HSE06 run on OsLiBr6 in R-3m, No. 166, pressurized to 1 GPa finished: unit-cell edge length a = 6.991 Å, c-axis lattice parameter = 19.09 Å, mass per unit volume = 4.171 g/cm³, ⟨d_NN⟩ = 2.630 Å, ⟨d⟩ from the Li site to its 12 NNs = 3.913 Å
r2SCAN+D3(BJ) run on W4Se5Te3 in Cm, No. 8, +1.2% strain applied along the [010] axis finished: unit-cell edge length a = 27.71 Å, lattice constant b = 3.426 Å, c-axis lattice parameter = 5.832 Å, mass per unit volume = 9.243 g/cm³, ⟨d_NN⟩ = 2.575 Å, minimum distance from Te to its nearest neighbors = 2.708 Å
HSE06 run on Ag3PS4 in I-42m, No. 121, under biaxial strain of -1% in the (001) plane finished: unit-cell edge length a = 5.634 Å, c-axis lattice parameter = 11.02 Å, mass per unit volume = 4.585 g/cm³, ⟨d_NN⟩ = 2.244 Å, minimum distance from P to its nearest neighbors = 2.049 Å, longest P bond length in the first coordination shell = 2.049 Å
r2SCAN run on Ga4N2AsSb in P-4m2, No. 115 finished: unit-cell edge length a = 3.641 Å, c-axis lattice parameter = 10.67 Å, mass per unit volume = 5.914 g/cm³, ⟨d_NN⟩ = 2.168 Å
r2SCAN run on MoTa7 in P4/mmm, No. 123, under biaxial strain of -1% in the (001) plane finished: unit-cell edge length a = 4.595 Å, c-axis lattice parameter = 6.659 Å, mass per unit volume = 16.09 g/cm³, ⟨d_NN⟩ = 2.826 Å, minimum distance from Ta to its nearest neighbors = 2.814 Å, longest Ta bond length in the first coordination shell = 3.411 Å
r2SCAN run on WTa2Ge2 in P4/mbm, No. 127, under biaxial strain of -1.5% in the (001) plane finished: unit-cell edge length a = 6.585 Å, c-axis lattice parameter = 3.651 Å, mass per unit volume = 14.50 g/cm³, ⟨d_NN⟩ = 2.567 Å, minimum distance from W to its nearest neighbors = 2.558 Å, longest W bond length in the first coordination shell = 2.558 Å
r2SCAN run on AgHg2GaSe3S in Cm finished: unit-cell edge length a = 8.528 Å, lattice constant b = 8.526 Å, c-axis lattice parameter = 7.144 Å, mass per unit volume = 6.695 g/cm³, ⟨d_NN⟩ = 2.448 Å, interaxial angle β in the conventional cell = 125.9 °
HSE06 run on In3Ru in P4_2/mnm, No. 136, under biaxial strain of +1% in the (110) plane finished: unit-cell edge length a = 7.021 Å, c-axis lattice parameter = 7.338 Å, mass per unit volume = 8.183 g/cm³, ⟨d_NN⟩ = 2.674 Å, minimum distance from Ru to its nearest neighbors = 2.637 Å, longest Ru bond length in the first coordination shell = 3.114 Å; vs measured: unstrained In3Ru (P42/mnm): a = 6.995, c = 7.236 Å (powder X-ray diffraction)
HSE06 run on Ga8P7Sb in I-42m finished: unit-cell edge length a = 5.544 Å, c-axis lattice parameter = 22.15 Å, mass per unit volume = 4.373 g/cm³, ⟨d_NN⟩ = 2.384 Å, minimum distance from Sb to its nearest neighbors = 2.563 Å, longest Sb bond length in the first coordination shell = 2.563 Å
HSE06 run on Ca2GeP2 in Cmc21 finished: unit-cell edge length a = 3.801 Å, lattice constant b = 19.09 Å, c-axis lattice parameter = 6.208 Å, mass per unit volume = 3.166 g/cm³, ⟨d_NN⟩ = 2.591 Å
r2SCAN run on orthorhombic perovskite MoSrO3 in Imma, No. 74, under biaxial strain of +1.6% in the (001) plane finished: unit-cell edge length a = 5.705 Å, lattice constant b = 8.067 Å, c-axis lattice parameter = 5.535 Å, mass per unit volume = 6.038 g/cm³, ⟨d_NN⟩ = 2.149 Å, minimum distance from Sr to its nearest neighbors = 2.768 Å; vs measured: unstrained MoSrO3 (perovskite, Pm-3m): density 6.12 g/cm³ (from unit-cell volume)
HSE06 run on Rb2TeSeS4 in P1, -1.2% uniaxial strain along [001] finished: unit-cell edge length a = 6.367 Å, lattice constant b = 6.269 Å, c-axis lattice parameter = 7.269 Å, mass per unit volume = 3.228 g/cm³, ⟨d_NN⟩ = 2.465 Å, minimum distance from Te to its nearest neighbors = 2.641 Å